Calculated properties

| formula | symmetry | system | theory | remark | result | experimental value |
|---|---|---|---|---|---|---|
| KNa₂NiO₂ | I4/mmm | - | GGA-PBEsol | doubtful: the average over energy may be far from the value at the Fermi level itself, and can even change the other way | density of states N(E) averaged over approximately EF ± 0.4 eV 0.453 states/eV per atom | - |
| Ba₂Pt₅Ga₄ | Fmmm | neutral platinum-site vacancy (site 2 of 3), cell size N_atoms = 33 | r²SCAN | - | density of states N(E) averaged over approximately EF ± 0.4 eV 0.395 states/eV per atom | - |
| YRuPO | P4/nmm | - | HSE | - | density of states N(E) averaged over approximately EF ± 0.4 eV 0.209 states/eV per atom | - |
| Ca₂IrSn₈ | P4/mmm | neutral tin-site vacancy (site 1 of 3), cell size N_atoms = 33 | GGA-PBEsol | - | density of states N(E) averaged over approximately EF ± 0.4 eV 0.429 states/eV per atom | - |
| RuNi₂Cu | Cm | platinum replacing copper, 1-in-9 replacement | r²SCAN | - | density of states N(E) averaged over approximately EF ± 0.4 eV 1.125 states/eV per atom; spin polarisation in the vicinity of the Fermi level -29.52 %; maximum spin magnetic moment on a single atom 0.788 μB | - |
| MgZrAu₆ | C2/m | - | optPBE-vdW | - | density of states N(E) averaged over approximately EF ± 0.4 eV 0.390 states/eV per atom | - |
| CsCo₂Se₂ | I4/mmm | - | r²SCAN | - | density of states N(E) averaged over approximately EF ± 0.4 eV 0.517 states/eV per atom; spin polarisation in the vicinity of the Fermi level -57.67 %; maximum spin magnetic moment on a single atom 2.237 μB | ordered moment = 0.52 μB (single crystal, for Co, SQUID-VSM magnetisation) |
| BaRh₃B₂ | P6/mmm | gold replacing rhodium, 1-in-18 replacement | r²SCAN | - | density of states N(E) averaged over approximately EF ± 0.4 eV 0.339 states/eV per atom | - |
| CaAu₄Al₈Si | P4mm | neutral gold-on-aluminum antisite (site 1 of 4), cell size N_atoms = 28 | r2SCAN+rVV10 | - | density of states N(E) averaged over approximately EF ± 0.4 eV 0.269 states/eV per atom | - |
| TiRh3 | P63/mmc | Fe substituting for Rh, 1 in 18 | GGA-PBEsol | - | density of states N(E) averaged over approximately EF ± 0.4 eV 0.907 states/eV per atom; spin polarisation in the vicinity of the Fermi level -5.04 %; net spin magnetization integrated over the cell 3.024 μB; maximum spin magnetic moment on a single atom 2.610 μB | - |
| Mn2Ge | P63/mmc | Sb substituting for Ge, 1 in 12 | GGA-PBEsol | - | density of states N(E) averaged over approximately EF ± 0.4 eV 0.950 states/eV per atom; spin polarisation in the vicinity of the Fermi level -11.30 %; net spin magnetization integrated over the cell 48.71 μB; maximum spin magnetic moment on a single atom 2.252 μB | - |
| Rh2CuAl | P4/mmm | Hg substituting for Al, 1 in 8 | GGA-PBEsol | - | density of states N(E) averaged over approximately EF ± 0.4 eV 0.870 states/eV per atom | - |
| HfNbMo₂N₄ | P3m1 | - | HSE | - | density of states N(E) averaged over approximately EF ± 0.4 eV 0.378 states/eV per atom | - |
| Pt₂Ni₂GeSi | P4mm | cobalt replacing nickel, 1-in-8 replacement | OFR2 | - | density of states N(E) averaged over approximately EF ± 0.4 eV 0.238 states/eV per atom | - |
| ScTiPd₂ | P4/mmm | - | HISS | - | density of states N(E) averaged over approximately EF ± 0.4 eV 0.629 states/eV per atom | - |
| Sc₃RhAu₂ | P4/mmm | - | GGA-PBEsol | - | density of states N(E) averaged over approximately EF ± 0.4 eV 0.722 states/eV per atom | - |